First-principles data

DFT-PBEsol run on tetragonal scheelite BiVO4 finished: computed lowest direct bandgap = 2.160 eV
Hartree-Fock run on InSe in C2/m, -3% uniaxial strain along [001] finished: computed VBM–CBM gap = 7.1 eV; vs experimental value: unstrained InSe (γ, R3m): band gap 1.25 eV (single crystal, 298 K, PL peak energy, exfoliated multilayer flake about 20 nm thick, photoluminescence)
DFT-HSE06 run on InPS2Se2 in #5 (remark: doubtful: it includes the strain energy of another functional's geometry) finished: E_form = -0.4 eV/atom
HISS+SOC run on Zn4SeS2Te in #82 finished: computed VBM–CBM gap = 2.9 eV
PET-MAD-S 1.6 (machine-learned potential) run on Rb2Sr2AsSb in #99 finished: V/N = 42 Å^3/atom
DFT-r2SCAN run on Ga4AsBi3 in #160 finished: lowest Γ-point phonon frequency excluding acoustic modes (imaginary reported as negative) = 28.64 1/cm
LC-ωPBE run on beta-ZnMoO4 (remark: without LO-TO splitting) finished: highest phonon wavenumber at q = 0 (without LO–TO splitting) = 966 1/cm; vs experimental value: highest zone-centre phonon 878 cm⁻¹ (powder, FT-Raman)
MACE-MPA-0 (machine-learned potential) run on CuAu-ordered CuInS2 in #115, +3% (100) biaxial strain finished: lowest Γ-point phonon frequency excluding acoustic modes (imaginary reported as negative) = 64.72 1/cm